Calculations on Bh-ordered CoPt (under 4 GPa) with DFT (LDA) yield a density of states within about 0.2 eV of the Fermi energy of 1.003 states/eV per atom, an average band velocity magnitude at EF of 3.628 10⁵ m/s, a spin polarisation in the vicinity of the Fermi level of -62.48 % and a maximum local spin moment of 1.845 μ_B. In the lab, CoPt (P4/mmm) at ambient pressure shows an ordered moment of 1.7 μB (powder, for Co, neutron diffraction).